DFT results

| Crystal | Space group | Theory | Volume [Å³ per atom] | experimental value |
|---|---|---|---|---|
| Nb$_{3}$P$_{2}$Se$_{5}$ | I4mm, tetragonal | r²SCAN | 18.5 | - |
| I$_{4}$SrZn | I$\bar{4}$2m, tetragonal | r2SCAN+rVV10 | 39.3 | - |
| HfSe$_{4}$Tl$_{4}$ | C2/m, monoclinic | r2SCAN+rVV10 | 28.3 | HfSe4Tl4 (P-1): volume 28.61 Å³/atom (296 K, diffraction) |
| LaBr | R-3m | r2SCAN+rVV10 | 28.2 | - |
| AlKMo$_{2}$O$_{8}$ | P$\bar{3}$m1, trigonal | r²SCAN | 15.6 | - |
| CaO$_{6}$Sn$_{2}$Zn | R3, rhombohedral | r²SCAN | 12.4 | - |
| CsCl-type ClRb | - | r2SCAN+rVV10 | 29.4 | ClRb (Fm-3m): volume 35.63 Å³/atom (diffraction) |
| TiCoH3 | Cmcm | r²SCAN | 6.8 | - |
| H$_{2}$NaPd | P4/mmm, tetragonal | r²SCAN | 10.8 | - |
| YbAgPb | P-6m2 | r²SCAN | 25.0 | - |
| O$_{2}$Se | P2$_{1}$2$_{1}$2$_{1}$, orthorhombic | r2SCAN+rVV10 | 14.3 | O2Se (P42/mbc): volume 14.65 Å³/atom (173 K, diffraction) |
| LaAuCdP2 | P3m1 | r²SCAN | 22.7 | - |
| CaHgLi | Pnma, orthorhombic | r²SCAN | 24.9 | - |
| Zr2Ni2GaSb | P-4m2 | r2SCAN+rVV10 | 17.8 | - |
| Ca$_{3}$NS | P3m1, trigonal | r²SCAN | 24.2 | - |
| B$_{6}$Y | Pm$\bar{3}$m, cubic | r²SCAN | 9.8 | - |